First-principles data

According to r2SCAN+U, tetragonal Fe₂ThO₄ in #141 has a magnetic moment per atom of 0.00 Bohr magnetons per atom.
As measured, NaV2O5 (Pmmn) has a volume of 12.25 Å³/atom (295 K, diffraction). According to r2SCAN+U, monoclinic NaV₂O₅ in #12 has a volume per atom of 11.8 Å3/atom.
At the HSE level, tetragonal RbNaTe in #129 shows a calculated min. direct gap of 2.85 eV.
At the rev-vdW-DF2 level, trigonal Nb₂CBr₂ in #164 shows a formation energy of -0.83 eV/atom.
At the PBEsol+DMFT at 600 K with a fixed double counting level, hexagonal Lu₆VSb₂ in #189 (double counting: fixed, kelvin: 600) shows a relative DMFT spectral weight of the magnetic ions at the poorer gap edge (taken as 0 for no gap or a gap set by a wide band) of 0.0 %.
According to DD-r2SCANH, cubic Na₂Be₂O₃ in #199 has a calculated Eg of 7.18 eV.
According to r2SCAN+U, brownmillerite-type Ca₂Co₂O₅ in #62 has a formation energy of -2.12 eV/atom.
Experiment gives ZrGeTe (P4/nmm) a density of 7.51 g/cm³ (tetragonal, directly measured, not X-ray). At the optB86b-vdW level, tetragonal ZrGeTe in #129 shows a volumetric mass density of 7.46 g/cm³ and an electronic density of states at the Fermi level N(EF) of 0.19 per eV per atom.
At the PBE against the same mixture level, orthorhombic AlOF in #59 (compare: mixture) shows a PBE decomposition energy Ed (compound minus competing-phase mixture) of 42 meV per atom.
According to r²SCAN, orthorhombic HfNiIr₂ in #63 has an elastic shear modulus of 110 GPa and a Young's modulus E of 289 GPa.
According to r²SCAN, Cs2CuP in Cmcm has a volumetric mass density of 4.53 g/cm³, a decomposition energy (negative if stable) of -41 meV per atom and a cohesive energy per atom of 2.56 eV/atom.
According to PBEsol+DMFT at 600 K with a fixed double counting, paramagnetic, tetragonal LiTi₄CrBi₂ in #140 (double counting: fixed, kelvin: 600) has a DMFT spectral gap in the paramagnetic state of 0.0 eV, a correlation-induced mass enhancement calculated with DMFT of 1.3, a Sommerfeld coefficient γ per formula unit from DMFT of 16.5 mJ/(mol K²), a largest persistent on-site moment along one axis in the paramagnetic DMFT solution of 0.2 μB and a maximum DMFT instantaneous local moment √⟨m_z²⟩ of 2.03 μB.
According to r²SCAN, orthorhombic LaMg₂PtIn₂ in #63 has a volume per atom of 24.1 Å3/atom.
According to vdW-DF-cx, orthorhombic Ag₂CuNbSe₄ in #23 has a formation energy of -0.35 eV/atom.
According to r²SCAN, tetragonal Cu₂AsO₄ in #121 has a formation energy of -0.96 eV/atom.
According to r²SCAN, monoclinic Ba₂RhIr₂B₂ in #12 has an elastic shear modulus of 54 GPa and a Young's modulus E of 142 GPa.